Computed values

Q: What does GGA-PBEsol give for TiRu2Al [P4/mmm] (+2% uniaxial strain along [001])?
A: The mean ε_trans is -0.525 %.

Q: What does MACE-MPA-0 (machine-learned potential) give for SiGe7 [Pmm2] (-0.5% biaxial strain in the (001) plane)?
A: The average volume per atom is 23.0 Å^3/atom.

Q: What does SevenNet-l3i5+D3(BJ) (machine-learned potential) give for BiSbO4 [Cmmm, No. 65] (under 4 GPa)?
A: The average volume per atom is 13.9 Å^3/atom.
Measurements on BiSbO4 (C2/c) at ambient pressure find a volume of 12.86 Å³/atom (293 K, diffraction).

Task: estimate the GGA-PBEsol result for Ca3SnSe4 [Pmmm, No. 47].
Answer: hole effective mass (harmonic mean over directions) 0.252 m₀, shear modulus (VRH average) 31.25 GPa, Young's modulus E in the Hill approximation 78.17 GPa, isotropic Poisson ratio (VRH) 0.251 and longitudinal sound velocity vl (polycrystalline) 4.587 km s⁻¹

Task: estimate the PET-OMat-S (machine-learned potential) result for ScNbSi2 [Pmn21].
Answer: formation energy per atom -0.71 eV per atom

Task: estimate the r2SCAN+rVV10 result for GaBN2 [Pmm2, No. 25] (under 1.5 GPa).
Answer: a-axis length 2.770 Å, unit-cell parameter b 6.127 Å, c-axis length 5.057 Å, mass density 4.201 g cm⁻³, average distance from each atom to its closest neighbor 1.539 Å and d_min(N–first shell) 1.402 Å

Task: estimate the GGA-PBEsol result for rocksalt GeSe [Fm-3m, No. 225] (under 2 GPa).
Answer: a-axis length 5.502 Å, mass density 6.045 g cm⁻³ and average distance from each atom to its closest neighbor 2.751 Å
As measured, GeSe (high-temperature cubic B1, Fm-3m) at ambient pressure has a = 5.73 Å. As measured, GeSe (orthorhombic, Pnma) at ambient pressure has a density of 5.56 g/cm³.

Q: What does PET-OMat-S (machine-learned potential) give for cubic CoPb2TeO6 (+2% (001) biaxial strain) (remark: not the ground state)?
A: The average volume per atom is 13.5 Å^3/atom.
As measured, unstrained CoPb2TeO6 (Fm-3m) has a volume of 12.82 Å³/atom (diffraction).

Task: estimate the GGA-PBE result for a 2D sheet of InSe (remark: without LO-TO splitting).
Answer: maximum zone-center phonon frequency (no LO-TO splitting) 216 1/cm

Task: estimate the GGA-PBEsol result for ordered W0.5Mo0.5N [P-3m1, No. 164] (-1.5% biaxial strain in (0001), no Poisson relaxation).
Answer: DOS near EF (about ±0.2 eV) 0.424 states/eV per atom, mean magnitude of the group velocity on the Fermi surface 7.637 10⁵ m/s, strain energy 12.54 meV atom⁻¹ and half-trace of the in-plane stress tensor (compression negative) -14.29 GPa

Task: estimate the r²SCAN result for MnFe4Pt2Ni3 [Pm] (remark: doubtful: it includes the strain energy of another functional's geometry).
Answer: formation energy per atom -0.21 eV per atom

Q: What does r2SCAN+rVV10 give for MgCdAl4O8 [F-43m, No. 216]?
A: The calculated VBM–CBM gap is 4.23 eV.

Q: What does GGA-PBEsol give for TiSiC2 [P3m1, No. 156] (ordered P3m1 structure with 38% unlike-atom pairs)?
A: The average volume per atom is 11.6 Å^3/atom.

Task: estimate the GGA-PBEsol result for ordered Cd0.5Zn0.5O [P3m1, No. 156] (under 20 GPa).
Answer: average volume per atom 12.1 Å^3/atom

Q: What does GGA-PBEsol give for BaGeO3 [P63mc, No. 186]?
A: The energy per atom referenced to the P63/mmc structure is -3.45 meV atom⁻¹ and the hole effective mass (harmonic mean over directions) is 2.123 m₀.

Q: What does rVV10 give for Cd3Sn2ZnO6 [P4mm, No. 99]?
A: The DOS near EF (about ±0.4 eV) is 0.088 states/eV per atom.